When VS2 [R3m] (at 0.5 GPa) is calculated with DFT-r2SCAN, the D(E) averaged from about 0.2 eV below to about 0.2 eV above EF is 0.246 states/eV per atom, the Fermi velocity averaged over the Fermi surface is 1.490 10⁵ m/s, the spin polarization near the Fermi level is -71.24 % and the max. atomic spin moment ms is 1.005 μB.
We ran DFT-r2SCAN on the Cr-Ag compound CrAg3 [No. 221] and found that its compression modulus is 98 GPa.
We ran DFT-r2SCAN on SrAuNiBiSb [P4/nmm] and found that its density ρ is 9.397 g/cm³, its average nearest-neighbour interatomic distance is 2.785 Å, its unit-cell edge length a is 4.749 Å, its lattice constant c is 10.56 Å and its average distance from the Au site to its 4 nearest neighbors is 2.844 Å.
When barium bismuth oxide (Ba7Bi3O2) [No. 139] is calculated with DFT-r2SCAN, the E_form is -1.7 eV/atom.
We ran r2SCAN+D3(BJ) on titanium molybdenum rhenium sulfide (TiMoReS6) [No. 8] (uniaxially strained by +3.6% along [100]) and found that its D(E) averaged from about 0.2 eV below to about 0.2 eV above EF is 0.173 states/eV per atom, its strain energy is 1.861 meV/atom and its uniaxial normal stress (compression negative) is 0.827 GPa.
We ran DFT-PBEsol on Pb2SnZn3As3Sb3 [No. 8] and found that its frequency of the lowest Γ-point optical mode (negative values denote imaginary frequencies) is 30.82 cm-1.
We ran rev-vdW-DF2 on zirconium tin sulfide (ZrSn2S6) [No. 162] (33% unlike-species pairs, P-31m ordering) and found that its E_form is -0.9 eV/atom.
We ran MACE-MPA-0 (machine-learned potential) on zirconium tungsten cobalt silicide (ZrWCoSi2) [No. 119] (-1.5% biaxial strain parallel to (001)) and found that its atomic volume is 15 A^3/atom.
Measurements on Bi2Te3 (R-3m) find a volume of 33.87 Å³/atom (diffraction). When Bi2Te3 [R-3m] is calculated with DFT-r2SCAN, the atomic volume is 34 A^3/atom.
Experimentally, CO2 (Pa-3) has a bulk modulus of 6.1 GPa (I). We ran optB88-vdW on CO2 [No. 205] and found that its compression modulus is 18 GPa.
When Al4N2PAs [R3m] (+2.4% biaxial strain in the (11-20) plane) is calculated with DFT-PBEsol, the atomic volume is 16 A^3/atom.
In experiments on ZnTe (F-43m), the volume is 28.22 Å³/atom (diffraction). When rock-salt ZnTe is calculated with DFT (LDA), the atomic volume is 22 A^3/atom.
When IrRhGe4 [P4/mmm] (on the lattice of IrRhSn4) is calculated with DFT (LDA), the D(E) averaged from about 0.2 eV below to about 0.2 eV above EF is 0.532 states/eV per atom.
When the V-Rh-Pd compound V2RhPd [No. 123] is calculated with DFT-PBEsol, the single-crystal elastic constant C13 is 161.8 GPa, the single-crystal elastic constant C33 is 387.6 GPa, the single-crystal elastic constant C44 is 135.6 GPa, the VRH Poisson's ratio is 0.301, the longitudinal wave speed cL in a polycrystal is 6.314 km/s and the transverse elastic wave velocity in the polycrystal is 3.371 km/s.
When the Hf-Mn-Zn compound HfMn2Zn3 [No. 123] is calculated with DFT-r2SCAN (remark: not the ground state), the single-crystal elastic constant C13 is 89.32 GPa, the single-crystal elastic constant C33 is 98.43 GPa, the single-crystal elastic constant C44 is 94.69 GPa, the max. atomic spin moment ms is 3.893 μB and the VRH Poisson's ratio is 0.312.
We ran PET-MAD-S 1.6 (machine-learned potential) on the Mg-Cu compound MgCu3 [No. 59] and found that its atomic volume is 13 A^3/atom.
In the lab, SiC (phase not stated) shows a formation enthalpy of -65.3 kJ/mol (298 K). We ran MS-B86bl on 75R-SiC [No. 160] and found that its E_form is -0.3 eV/atom.
We ran DFT-HSE06 on CrF6 [R-3] (at 4 GPa) and found that its calculated band gap Eg is 3.1 eV.
We ran PET-OMat-S (machine-learned potential) on Ag3La3Si2Ge [No. 189] (in the unit cell of Gd3Ag3Si2Ge) and found that its Hill-averaged shear modulus GH is 40.65 GPa, its Hill Young's modulus EH is 107.7 GPa, its single-crystal elastic constant C11 is 135.6 GPa, its single-crystal elastic constant C12 is 63.63 GPa, its single-crystal elastic constant C13 is 98.79 GPa and its single-crystal elastic constant C33 is 154.7 GPa.
We ran DFT-PBEsol on niobium molybdenum platinum germanide (NbMo2Pt2Ge6) [No. 8] and found that its E_form is -0.2 eV/atom.
We ran PET-OMat-S (machine-learned potential) on the Fe-Pt-Ni compound FePtNi4 [No. 12] and found that its atomic volume is 12 A^3/atom.
When sodium lutetium rhodium antimonide (NaLuRhSb) [No. 93] is calculated with mBEEF, the calculated band gap Eg is 0.0 eV.
When TaC (Fm-3m) is measured, the volume is 11.04 Å³/atom (diffraction). We ran DFT-r2SCAN on TaC [P-62m] and found that its atomic volume is 12 A^3/atom.
When lutetium zinc silicide (Lu2Zn3Si) [No. 69] (in the unit cell of Sc2Zn3Si) is calculated with r2SCAN+SOC, the D(E) averaged from about 0.4 eV below to about 0.4 eV above EF is 0.436 states/eV per atom.